compound  symmetry  system  method  remark  result  measured
Rb2CsTeH  P4/mmm  -  HSE06  -  calculated minimum direct band gap 3.128 eV  -
ordered ZnHf0.5Ti0.5O3  R3, #146  -  N12  -  calculated minimum direct band gap 3.228 eV  -
ordered Sc0.25In0.5Ga0.25N  C2/m, #12  -  LDA  -  calculated minimum direct band gap 1.233 eV  -
half-Heusler TiPdSn  -  -  r²SCANh  -  calculated minimum direct band gap 1.743 eV  -
GeSiC2  P-6m2  +0.5% uniaxial strain along [1-100]  LDA  -  calculated minimum direct band gap 1.627 eV  -
BaZnOPo  P63mc, #186  -  r²SCAN+rVV10  -  calculated minimum direct band gap 1.501 eV  -
wurtzite CdS  P63mc  -  HSE06  -  calculated minimum direct band gap 2.226 eV  band gap = 2.42 eV (wurtzite, at Γ)
Y2Sc2AlN5  Immm, #71  -  HSE06  -  calculated minimum direct band gap 1.750 eV  -
Ca6GeO8  Fm-3m, #225  at the lattice parameters of Sr6GeO8  HSE06  -  calculated minimum direct band gap 3.617 eV  -
AgGaP2Se5S  P1  -  RS-DDH  -  calculated minimum direct band gap 1.740 eV  -
Zr3N2O3  Cmcm  -  B3PW91  -  calculated minimum direct band gap 4.541 eV  -
CuGa3Sb2Te2  P-4m2  -  HSE06  -  calculated minimum direct band gap 0.601 eV; orientationally averaged effective hole mass (harmonic average) 0.121 mₑ  -
CuCd2GaSe4  I-4, #82  -  OFR2  -  calculated minimum direct band gap 0.203 eV  -
LuMoO4Cl  P-1  +1% biaxial strain in the (001) plane  DSH+SOC  -  calculated minimum direct band gap 5.642 eV  -
Sn4SSeTe2  Pm  -  rVV10  -  calculated minimum direct band gap 0.799 eV  -
wurtzite ZnTe  P63mc  +1.2% shear strain between [11-20] and [0001]  DSH  -  calculated minimum direct band gap 2.524 eV  ZnTe (P63mc): band gap = 2.3 eV (nanostructure, micro-photoluminescence of single nanowires at room temperature)
BaAl2TiO6  R-3, #148  -  vdW-DF-C09  -  calculated minimum direct band gap 3.353 eV  -
LaLuNb2O8  I-4, #82  at the lattice parameters of LaScNb2O8  HSE06  -  calculated minimum direct band gap 5.698 eV  -
wurtzite gallium(III) nitride  -  +3% (11-20) biaxial strain  DD-r²SCANH  -  calculated minimum direct band gap 3.065 eV  unstrained GaN (2H, P63mc): band gap = 3.44 eV (direct)
BaCaBiBr  R-3m, #166  -  DSH  -  calculated minimum direct band gap 2.821 eV  -
BeCd2ZnS4  R3m  -2.4% uniaxial strain along [11-20]  MGGAC  -  calculated minimum direct band gap 2.415 eV  -
ordered In0.4Al0.6P0.4Sb0.6  R3m, #160  pressure: 0.5 GPa  r²SCAN+SOC  doubtful: the gap is so narrow that the bands may be crossed or inverted  calculated minimum direct band gap 0.021 eV  -
ordered CaZr0.5Ti0.5O3  C2/m, #12  -  r²SCAN0  -  calculated minimum direct band gap 5.535 eV  -
SrPbHf2O6  Imm2, #44  under uniaxial strain of -2% in the [001] direction  PBEsol  -  calculated minimum direct band gap 3.650 eV  -